Calculated properties

Ga2Si2O7 (space group P21/c) by HSE06 hybrid DFT → theoretical smallest direct gap 5.844 eV
Hf2SnS6 (space group P-31m) by HSE06+D3 → theoretical smallest direct gap 1.918 eV, mh* (harmonic average over directions) 0.858 m0
ThNF (space group R-3m), (10-10) surface, 6.9 Å film by r²SCAN+SOC → theoretical smallest direct gap 1.954 eV; vs experiment: bulk ThNF (R-3m): band gap = 3.0 eV (approximate experimental value)
AgInS2 (space group Pmn21), (100) surface, 10.3 Å film by HSE06 hybrid DFT → theoretical smallest direct gap 1.812 eV; vs experiment: bulk AgInS2 (chalcopyrite, I-42d): band gap = 1.9 eV (direct, at unspecified low temperature, electroreflectance)
Cs3GaF6 (space group #148), (11-20) slab, slab thickness = 10.1 Å by HSE06 hybrid DFT (remark: doubtful: the cells may differ in a second way, such as a distortion that only some of them made, so their differences needn't come from the stated change) → theoretical smallest direct gap 7.179 eV
RhAsTe, (001)-cut slab, approx. thickness 12 Å, Sb instead of the outermost As by HISS → theoretical smallest direct gap 0.843 eV
ordered SnS0.4Se1.6 (space group #12), free-standing 2D crystal, 2L by PBEsol+D3 → theoretical smallest direct gap 0.856 eV
SbSeCl (space group #156), free-standing 2D crystal, 4L by DFT-LDA (remark: doubtful: the gap is so narrow that the bands may be crossed or inverted) → theoretical smallest direct gap 0.222 eV